Simulation summary

| Compound | Space group | Case | expt. | Theory | Remark | Result |
|---|---|---|---|---|---|---|
| Sr<sub>2</sub>ThAg<sub>2</sub>S<sub>5</sub> | C2/m, No. 12 | - | - | HSE06 | - | lowest Γ-point phonon frequency excluding acoustic modes (imaginary reported as negative) 36.69 cm^-1 |
| In<sub>6</sub>WO<sub>12</sub> | R-3, No. 148 | -3.6% strain along [0001], no Poisson relaxation | - | r2SCAN | - | average nearest-neighbour interatomic distance 2.011 Å; minimum first-shell coordination distance d<sub>min</sub> of In 2.068 Å; maximum distance from In to its first-shell neighbors 2.277 Å |
| Lu<sub>2</sub>O<sub>3</sub> | Pbcn, No. 60 | - | Lu2O3 (I213): volume = 14.02 Å³/atom (diffraction) | PBEsol | - | V/N 13.0 Å³ per atom |
| Ag2CaSnS4 | I-42m | - | - | PET-MAD-S 1.6 (machine-learned potential) | - | B<sub>0</sub> 42 GPa |
| Sn5HgSe6 | C2/m | - | - | PET-MAD-S 1.6 (machine-learned potential) | without LO-TO splitting | highest optical phonon frequency at Γ 136 cm^-1 |
| AuInTe<sub>2</sub> | P1, No. 1 | - | - | r2SCAN | - | conduction-band effective mass 0.39 m_0 |
| CdRhPdZn | F-43m, No. 216 | - | - | PBEsol | without LO-TO splitting | highest optical phonon frequency at Γ 204 cm^-1 |
| CdBe<sub>5</sub>S<sub>4</sub>Te<sub>2</sub> | P3m1, No. 156 | - | - | r2SCAN | - | density 3.974 g cm⁻³; average nearest-neighbour interatomic distance 2.215 Å; unit cell dimension a 3.740 Å; lattice parameter c 18.66 Å; Be-site bond length averaged over the 4 nearest neighbours 2.278 Å |